DFT results

1. Cs2ThCl6 in Fm-3m, no. 225: r2SCAN+rVV10 crystal density 3.94 g/cm³, decomposition energy (negative if stable) 17 meV per atom, cohesion energy 4.29 eV per atom
2. EuIrGaSn in Amm2, no. 38: LDA average volume per atom 20.1 Å³ per atom
3. K4HgAs2 in R-3m, no. 166: HSE06 calculated direct gap E_g^dir 1.43 eV
4. CoFe2TcO6 in Pna2_1, no. 33: r2SCAN+U highest magnetic moment on any atom 3.79 μ_B, μ_0M 0.43 T, magnetic energy difference ΔE = E_other − E_FM (lowest-energy other order) -224 meV per magnetic atom
5. BaIn2P2 in P2_1/m, no. 11: r2SCAN ΔE_f -0.77 eV per atom
6. GeSi2O6 in C2, no. 5: r2SCAN crystal density 3.21 g/cm³, decomposition energy (negative if stable) 25 meV per atom, cohesion energy 5.96 eV per atom
7. Ca2ZnN2 in I4/mmm, no. 139: the RPA on formation and cohesion (on PBEsol's orbitals) RPA cohesive energy 3.50 eV per atom, formation energy E_f at the RPA level -0.75 eV per atom; vs experiment: formation enthalpy = -379 kJ/mol, or -0.785 eV/atom (298 K, calorimetry)
8. UPd5Al2 in I4/mmm, no. 139: r2SCAN crystal density 10.62 g/cm³, decomposition energy (negative if stable) 2 meV per atom, cohesion energy 4.94 eV per atom, DOS(E_F) 0.62 per eV per atom